[DFT-PBEsol] Ga1 Nb6 Ni1 (space group #200): Poisson's ratio νH in the Hill approximation = 0.320, polycrystalline longitudinal sound velocity = 5.744 km/s, polycrystalline transverse sound velocity = 2.955 km/s, θD from elastic constants = 388.4 K
[DFT (r2SCAN)] Ni1 Rh3 (space group #187) (remark: not the ground state; doubtful): bulk resistivity at room temperature = 13.7 μΩ·cm
[DFT-PBEsol] Cs2Na2Mg4SbAs3 (space group I4mm), -3.6% biaxial strain in the (001) plane: softest optical mode frequency at q = 0 (negative if unstable) = 54.85 cm⁻¹
[DFT (LDA)] hexagonal Pd2Ge (space group P-62m): electronic density of states near the Fermi level (within about 0.2 eV) = 0.238 states/eV per atom
[DFT (r2SCAN)] BiTe (space group Fm-3m) (remark: without LO-TO splitting): highest Γ-point phonon frequency = 98 cm⁻¹ [experimental value: BiTe (P-3m1): highest zone-centre phonon 128 cm⁻¹ (film, Raman at room temperature)]
[r2SCAN+D4] Bi1 Li1 S2 (space group #166), (0001) plane strained biaxially by +1.5%, remaining dimensions unchanged: computed band gap Eg = 1.69 eV
[evGW@r2SCAN] S1 Se1 Si1 (space group #46), external pressure of 2 GPa: computed band gap Eg = 4.02 eV
[DFT-PBEsol] zinc-blende BP (space group #216), shear strain of +1.5% between the [110] and [001] directions (remark: without LO-TO splitting): highest Γ-point phonon frequency = 818 cm⁻¹ [experimental value: unstrained BP (zinc blende, F-43m): highest zone-centre phonon 794 cm⁻¹ (300 K, Raman scattering)]
[MACE-MPA-0 (machine-learned potential)] Cd1 Pt5 (space group #123): volume = 16.2 Å^3/atom
[rVV10] Cs1 F6 Tc1 (space group #225): volume = 28.5 Å^3/atom
[OFR2] Ge1 Ni1 Pt1 Si1 (space group #31): enthalpy of formation = -0.48 eV/atom
[DFT-PBEsol] Mg2Hf3Cu (space group P4/mmm) (remark: without LO-TO splitting): highest Γ-point phonon frequency = 248 cm⁻¹